DFT results

NaMnVF6 (space group P42nm), +1% biaxial strain in the (001) plane, other dimensions held
functional: LAK
largest atomic spin magnetic moment: 4.606 Bohr magnetons

HfNbTi2O8 (space group Cmm2, no. 35)
functional: DFT (PBE)
largest atomic spin magnetic moment: 0.288 Bohr magnetons

Sr4IrMnO8 (space group P4/mmm, no. 123)
functional: PBE+U
largest atomic spin magnetic moment: 3.420 Bohr magnetons

Sr2NiTl2O6 (space group I4/mmm, no. 139)
functional: r2SCAN meta-GGA
largest atomic spin magnetic moment: 0.060 Bohr magnetons

chromium nitride (CrN) (space group I4/mmm, no. 139), +2.4% biaxial strain in the (100) plane
functional: DFT (PBEsol)
largest atomic spin magnetic moment: 2.201 Bohr magnetons
strain energy per atom: 15.12 meV atom⁻¹
mean in-plane stress (negative in compression): 11.67 GPa
expt.: unstrained CrN (phase not stated): ordered moment 2.36 μB (for Cr, 4.2 K, low-temperature distorted phase, neutron diffraction)

Hf3VS8 (space group P-3m1, no. 164), +2% biaxial strain in the (0001) plane
functional: MS2
remark: doubtful: the cells may be in different spin or electronic states, so their differences needn't come from the stated change
largest atomic spin magnetic moment: 1.224 Bohr magnetons

cerium vanadate (CeVO4) (space group I41/amd, no. 141)
functional: DFT (PBE)
largest atomic spin magnetic moment: 0.772 Bohr magnetons

MoCo2Ni (space group Pmm2, no. 25)
functional: DFT (PBE)
remark: doubtful
largest atomic spin magnetic moment: 1.364 Bohr magnetons

Gd3GaP3 (space group Pnma, no. 62)
functional: PBE+U
largest atomic spin magnetic moment: 6.980 Bohr magnetons

CoZn5O6 (space group Cm, no. 8)
functional: r2SCAN meta-GGA
remark: not the ground state
largest atomic spin magnetic moment: 2.432 Bohr magnetons

Sn2FeTaO6 (space group Fm-3m, no. 225)
functional: WC
remark: not the ground state
largest atomic spin magnetic moment: 3.981 Bohr magnetons

lithium manganese oxide (LiMn2O4) (space group Imma, no. 74)
functional: r2SCAN meta-GGA
largest atomic spin magnetic moment: 3.760 Bohr magnetons

Ca5Ni2Ag (space group I4/mcm, no. 140)
functional: DFT (PBE)
largest atomic spin magnetic moment: 0.000 Bohr magnetons

InVP2Cl2 (space group Pm), +1% biaxial strain in the (100) plane
functional: DFT-LDA
largest atomic spin magnetic moment: 2.107 Bohr magnetons

MoCd6 (space group Fm-3m, no. 225)
functional: vdW-DF
largest atomic spin magnetic moment: 0.115 Bohr magnetons

chromium germanium telluride (CrGeTe3), ultrathin sheet, on the lattice of CrSiTe3
functional: RPBE
largest atomic spin magnetic moment: 2.810 Bohr magnetons

LaMn3F15 (space group R3m, no. 160)
functional: r2SCAN meta-GGA
largest atomic spin magnetic moment: 2.810 Bohr magnetons

CoRh2O4 (space group Fd-3m), -2.25% biaxial strain in the (001) plane
functional: DFT (PBE)
largest atomic spin magnetic moment: 2.247 Bohr magnetons
mean in-plane stress (negative in compression): -5.601 GPa
expt.: unstrained CoRh2O4 (cubic spinel, Fd-3m): ordered moment 3.11 μB (for Co, 4 K, neutron powder diffraction)

AgCoSnO4 (space group Imma, no. 74)
functional: PBE+U
largest atomic spin magnetic moment: 0.000 Bohr magnetons

Cs2RbCo3F9 (space group P63/mmc, no. 194)
functional: PBE+U
largest atomic spin magnetic moment: 2.820 Bohr magnetons

BaCoF4 (space group Cmc21, no. 36)
functional: PBE+U
largest atomic spin magnetic moment: 2.780 Bohr magnetons
expt.: ordered moment 3.4 μB (for Co, 4.7 K)

BaSrMn3F10 (space group C2/m, no. 12)
functional: PBE+U
largest atomic spin magnetic moment: 4.670 Bohr magnetons

manganese chromite (MnCr2O4) (space group I41md, no. 109)
functional: DFT (PBE)
largest atomic spin magnetic moment: 4.168 Bohr magnetons

Zr6Fe16GeSi6 (space group Fm-3m, no. 225)
functional: DFT (PBE)
largest atomic spin magnetic moment: 0.870 Bohr magnetons

NaBaVO4 (space group P3m1)
functional: r2SCAN meta-GGA
largest atomic spin magnetic moment: 0.000 Bohr magnetons

ScBi2FeO6 (space group R3, no. 146), +2.25% shear strain between [11-20] and [0001]
functional: DFT (PBEsol)
remark: not the ground state
largest atomic spin magnetic moment: 3.679 Bohr magnetons
strain energy per atom: 0.806 meV atom⁻¹
shearing stress: 0.895 GPa

TmMg (space group Pm-3m, no. 221)
functional: DFT (PBE)
largest atomic spin magnetic moment: 1.288 Bohr magnetons

HfNbV2O8 (space group P2), spins alternating (001) planes
functional: optB86b-vdW
largest atomic spin magnetic moment: 1.412 Bohr magnetons

Fe2SiO4 (space group Fmm2), +6.75% shear strain between [010] and [100]
functional: DFT-LDA
largest atomic spin magnetic moment: 3.240 Bohr magnetons
strain energy per atom: -3.791 meV atom⁻¹
shearing stress: 1.899 GPa
expt.: unstrained Fe2SiO4 (olivine, Pnma): ordered moment 3.9 μB (for Fe, Fe II site, neutron diffraction)

Ti3CoB8 (space group P6/mmm, no. 191)
functional: DFT (PBE)
largest atomic spin magnetic moment: 0.000 Bohr magnetons

AgMnVO5 (space group Pmn21, no. 31)
functional: PBE+U
largest atomic spin magnetic moment: 3.720 Bohr magnetons

Gd2Cu6As5 (space group I4/mmm, no. 139)
functional: PBE+U
largest atomic spin magnetic moment: 6.920 Bohr magnetons